Simulation summary

Ba3O(TeO3)2 (No. 13) / r2SCAN / bulk elastic modulus: 44 GPa
spinel ZnCr2O4 / r2SCAN+U / bulk elastic modulus: 199 GPa [measured: bulk modulus = 183.1 GPa (spinel)]
ordered Hf0.5Zr0.5N (No. 166) / r2SCAN / bulk elastic modulus: 270 GPa
NbMo4B5 (No. 88) / r2SCAN / bulk elastic modulus: 313 GPa
CsRb3Ba4Zr4Nb4O24 (No. 215) / r2SCAN / bulk elastic modulus: 149 GPa
BiMg2AlMo6O24 (No. 7) / r2SCAN / bulk elastic modulus: 24 GPa
Na10LiAl11O22 (Cm) / r2SCAN / bulk elastic modulus: 89 GPa
CsTaF6 (No. 166) / r2SCAN / bulk elastic modulus: 12 GPa
Si (P2/m) / r2SCAN / bulk elastic modulus: 72 GPa [measured: Si (cubic diamond, Fd-3m): bulk modulus = 98 GPa (298 K)]
Co3SiN4 (Pmn21) / r2SCAN / bulk elastic modulus: 179 GPa
GdIn17As6TeSe35 (No. 1) / r2SCAN+rVV10 / bulk elastic modulus: 26 GPa
NiCoSiO4 (No. 74) / r2SCAN+U / bulk elastic modulus: 218 GPa
Ba3GaSe5 (No. 12) / r2SCAN+rVV10 / bulk elastic modulus: 33 GPa
Sc4TeS5 (C2) / r2SCAN / bulk elastic modulus: 79 GPa
MgAl2Si10O24 (No. 8) / r2SCAN / bulk elastic modulus: 37 GPa
Ta3Co4Si4 (No. 71) / r2SCAN / bulk elastic modulus: 244 GPa
Ba8B12S7 (No. 123) / r2SCAN+rVV10 / bulk elastic modulus: 67 GPa
cubic HfO2 (No. 225) / r2SCAN / bulk elastic modulus: 271 GPa [measured: HfO2 (PbCl2 type, Pnma): bulk modulus = 340 GPa]
Ni3Au2Al4 (No. 139) / r2SCAN / bulk elastic modulus: 161 GPa
ScAl7O12 (No. 148) / r2SCAN / bulk elastic modulus: 245 GPa
CsHf3ZrN5 (No. 160) / r2SCAN+rVV10 / bulk elastic modulus: 173 GPa
NaSbTe2 (No. 166) / r2SCAN+rVV10 / bulk elastic modulus: 34 GPa
Sc2Fe3Co (No. 63) / r2SCAN / bulk elastic modulus: 126 GPa
Ti11Ta7Sn9C12 (No. 157) / r2SCAN / bulk elastic modulus: 158 GPa
Ac4Bi2MgO4 (No. 139) / r2SCAN / bulk elastic modulus: 72 GPa
ThSiSe (P21/m) / r2SCAN / bulk elastic modulus: 94 GPa
Ti3Mo4 (No. 166) / r2SCAN / bulk elastic modulus: 182 GPa
Pd30Zn4As (No. 47) / r2SCAN / bulk elastic modulus: 176 GPa
La2SbN (No. 63) / r2SCAN / bulk elastic modulus: 65 GPa
B3ON2F (No. 62) / r2SCAN+rVV10 / bulk elastic modulus: 52 GPa
Ba3Cu3AuSi2 (No. 189) / r2SCAN / bulk elastic modulus: 48 GPa
AcNiC2 (No. 129) / r2SCAN / bulk elastic modulus: 129 GPa